Calculated properties

crystal  symmetry  case  method  remark  conduction band minimum below the vacuum level [eV]  measured
(11-20) Cs2PtC2 surface  P-3m1, No. 164  11.5 Å film  DFT (PBEsol)  -  0.70  -
WSTe  R3m  sheet, 2 layers  r2SCAN+rVV10  doubtful  5.70  -
(100) InGaS2 surface  Pmn21, No. 31  9.4 Å film  HSE06@PBE  -  4.25  -
(11-20) GaAlNAs surface  P3m1, No. 156  7.0 Å film  DFT (PBEsol)  -  3.99  -
(100) HfSnO4 surface  C2/m, No. 12  5.3 Å film  DFT (PBE)  -  4.48  -
(100) KMgAs surface  P4/nmm, No. 129  9.2 Å film  RPBE  -  1.99  -
(11-20) Hg2AsI surface  R3m, No. 160  4.4 Å film  DFT-LDA  -  3.82  -
CdI2-type SnSe2  -  sheet, 4 layers  rev-vdW-DF2  -  5.53  SnSe2 (P-3m1): electron affinity 5.18 eV (n-type)
(100) α-PbO2-type GeO2 surface  Pbcn, No. 60  8.6 Å film  LAK  -  6.23  -
(110) chalcopyrite Ga2PAs surface  -  17.7 Å film  HSE06@PBE  -  3.91  -
β-GaS  P63/mmc, No. 194  sheet, 1 layer  DFT-LDA  -  4.01  -
(11-20) GeSi5 surface  P3m1, No. 156  7.8 Å film, hydrogen-capped  PW91  -  3.53  -
SnGeSTe  Cm  (010) surface, 6.3 Å film  HSE06@PBE  -  4.00  -
(001) rutile-type MgF2 surface  -  4.6 Å film  DFT-LDA  -  2.16  -
(100) t-HfO2 surface  -  19.7 Å film  DFT (PBE)  -  1.93  HfO2 (phase not stated): electron affinity 2.5 eV
(010) Hg3ZnSe2Te2 surface  Cm, No. 8  6.6 Å film  r2SCAN+rVV10  -  4.15  -
GeTe  -  (11-20) film, about 10 Å thick, with Pb for the outermost Ge  DFT (PBEsol)  -  3.82  -
(11-20) InGaZnO4 surface  R3m, No. 160  8.4 Å film  r2SCAN+rVV10  -  4.37  -
BeCdSn2P4  I-4  (100) surface, 8.5 Å film  DFT (PBE)  -  4.08  -
WMoS3Se  Cm, No. 8  sheet, 2 layers  r2SCAN+D3(BJ)  doubtful  4.60  -
In5GaS6  -  sheet  HSE06 hybrid DFT  doubtful  3.93  -
(10-10) HfZrC2 surface  R-3m, No. 166  3.8 Å film  DFT (PBE)  -  2.93  -
(11-20) CdZnS2 surface  P3m1, No. 156  7.9 Å film  HSE06@PBE  -  3.74  -
YSc2N3  Immm  (010) surface, 4.6 Å film  DFT (PBEsol)  -  2.71  -
(11-20) MgCdS2 surface  R3m, No. 160  6.1 Å film  r2SCAN meta-GGA  -  3.43  -
1T-SnSSe  -  sheet, 4 layers  r2SCAN+D3(BJ)  doubtful  5.09  -
In3AlGa2Se6  -  sheet  PBE+rVV10L  doubtful  4.11  -
LaLuO3  Pnma  (100) surface, 8.8 Å film  DFT-LDA  -  2.49  -
(010) TiGeO4 surface  Cmmm, No. 65  6.4 Å film  DFT (PBEsol)  -  6.06  -
(10-10) wurtzite ZnO surface  P63mc, No. 186  5.7 Å film  PBE0@PBE  -  4.09  electron affinity 4.6 eV ((10-10) face)
(001) HfZrO4 surface  P21, No. 4  10.4 Å film  DFT (PBE)  -  1.02  -
In2TeSe  Cm, No. 8  sheet, 2 layers  PBE+D3(BJ)  doubtful  4.31  -